Computed values

1. Si2GeSn [Pmm2], +2% biaxial strain in the (001) plane: r2SCAN volume 24.7 Å³/atom
2. NiRhAsBi [P3m1]: PET-OMat-S (machine-learned potential) (remark: without LO-TO splitting) highest zone-center phonon 236 cm-1
3. ordered CdSe0.5Te0.5 [#160], biaxial ε_∥ = -2%, (0001) plane: PET-OMAD-S (machine-learned potential) (remark: without LO-TO splitting) highest zone-center phonon 179 cm-1
4. AlRuO3 [#221]: PBE (remark: not the ground state) lowest optical phonon at the zone centre (negative if imaginary) -220.7 cm⁻¹
5. rock-salt CsI: PBEsol+SOC calculated smallest direct gap 3.482 eV [experiment: CsI (Pm-3m): band gap = 6.4 eV]
6. Mg2FeH6 [Fm-3m]: HSE03 calculated smallest direct gap 3.888 eV
7. Al2GaNP2 [#156]: PET-OMAD-S+D3(BJ) (machine-learned potential) volume 16.7 Å³/atom
8. CaCd2As2 [#164]: LAK (remark: doubtful: the result may have an error that comes from the set-up or the analysis; without LO-TO splitting) highest zone-center phonon 175 cm-1
9. SrZn2Sb2 [#164]: r2SCAN volume 27.3 Å³/atom [experiment: volume = 27.06 Å³/atom (diffraction)]
10. ScTaSbP [P-6m2], +2.4% uniaxial strain along [1-100], other dimensions held: PBEsol density of states within about 0.2 eV of the Fermi level 0.402 states/eV per atom, energy relative to the unstrained cell 5.332 meV/atom, uniaxial stress, positive in tension 3.768 GPa
11. Sr2NbTiO6 [#123], biaxial ε_∥ = -1.5%, (110) plane: PBEsol energy relative to the unstrained cell 6.434 meV/atom, mean in-plane stress, positive in tension -5.454 GPa
12. CdFeOS [#160]: WC density of states within about 0.2 eV of the Fermi level 0.707 states/eV per atom, mean Fermi velocity 1.897 10⁵ m/s, spin polarisation near the Fermi level -53.00 %, largest spin moment on one atom 3.229 μB
13. GeBi2S2Te2 [#119]: PET-OMat-S (machine-learned potential) volume 28.6 Å³/atom
14. NbW3S2Se6 [#156]: r²SCAN+rVV10 density of states within about 0.4 eV of the Fermi level 0.218 states/eV per atom
15. NaTaO3 [#148]: HSE06@PBE calculated band gap 6.60 eV [experiment: NaTaO3 (orthorhombic, Pnma): band gap = 4.1 eV (direct)]
16. BaWO3 [#221]: PBEsol calculated band gap 0.00 eV
17. NbVO5 [#8]: GW (G0W0@PBE) calculated smallest direct gap 3.584 eV
18. K2CoNiF6 [#123]: r2SCAN (remark: doubtful: it includes the strain energy of another functional's geometry) formation energy -2.37 eV/atom
19. BaAlGe [P-6m2], +2.25% biaxial strain in the (0001) plane: r2SCAN volume 29.3 Å³/atom
20. Hf2Ta3NbC6 [#6]: PBEsol formation energy -0.81 eV/atom
21. Mg2OsH6 [#225], biaxial ε_∥ = +2%, (111) plane: optB88-vdW (remark: without LO-TO splitting) highest zone-center phonon 2067 cm-1
22. Hf2Pt2S7Se [#8]: PET-MAD-S 1.6 (machine-learned potential) (remark: without LO-TO splitting) highest zone-center phonon 336 cm-1
23. ScCuMn3O8 [#186]: PBE+U largest spin moment on one atom 3.350 μB
24. α-Si3N4 [P31c]: PBEsol calculated band gap 4.54 eV [experiment: optical gap = 5.6 eV (powder, diffuse reflectance edge)]